{"compound": "BeO", "space_group": "F-43m", "method": "CHGNet 0.3.0 (machine-learned potential)", "V/N [Å³/atom]": 7.0, "observed": "BeO (P63mc): volume 6.90 Å³/atom (diffraction)"}
{"compound": "W2Pt2TiHf", "space_group": "#44", "method": "HSE03", "V/N [Å³/atom]": 17.1}
{"compound": "SnO2", "space_group": "C2/m", "method": "HSE06 hybrid DFT", "remark": "doubtful: it includes the strain energy of another functional's geometry", "formation energy from the elements [eV atom⁻¹]": -1.62, "observed": "SnO2 (tetragonal, P42/mnm): formation enthalpy -580.7 kJ/mol (298 K)"}
{"compound": "Bi4MgO8", "space_group": "#2", "system": "-1% biaxial strain in the (001) plane", "method": "DFT (PBEsol)", "V/N [Å³/atom]": 14.9}
{"compound": "W4Ta", "space_group": "#166", "system": "+1% biaxial strain in the (11-20) plane", "method": "EAM (force field)", "E(ε) − E(0) [meV atom⁻¹]": 4.902, "mean in-plane normal stress in the tension-positive convention [GPa]": 4.752}
{"compound": "ZrTiHf2O8", "space_group": "C222", "method": "r2SCAN+D3(BJ)-ATM", "formation energy from the elements [eV atom⁻¹]": -3.64}
{"compound": "Rb2SeCl4Br2", "space_group": "#139", "method": "PET-MAD-S 1.6 (machine-learned potential)", "incompressibility [GPa]": 14}
{"compound": "ScIn2YO6", "space_group": "#1", "method": "optB88-vdW", "remark": "doubtful", "mh* (harmonic average over directions) [m_0]": 3.313}
{"compound": "Ni2YSi2", "space_group": "#139", "method": "PBEsol+SOC", "density of states within about 0.4 eV of the Fermi energy [states/eV per atom]": 0.650}
{"compound": "Ca2PCl", "space_group": "#166", "method": "DFT (PBEsol)", "lowest ω_opt(Γ) (< 0 if imaginary) [cm^-1]": 95.95, "mean electronic dielectric constant ε∞": 5.745, "directionally averaged lattice thermal conductivity κL at 300 K [W/m·K]": 2.317, "κ_lat ⊥ c at 300 K [W/m·K]": 2.692, "c-axis phonon thermal conductivity κph at T = 300 K [W/m·K]": 1.567, "Tr(κL)/3 at 300 K with zero isotopic mass variance [W/m·K]": 2.356}
{"compound": "AlW", "space_group": "#129", "method": "r2SCAN meta-GGA", "density of states within about 0.2 eV of the Fermi energy [states/eV per atom]": 0.419, "⟨vF⟩ [10⁵ m/s]": 5.015}
{"compound": "InNiAu2Cu", "space_group": "#156", "method": "RPA@r2SCAN", "remark": "doubtful: it includes the strain energy of another functional's geometry", "formation energy from the elements [eV atom⁻¹]": 0.13}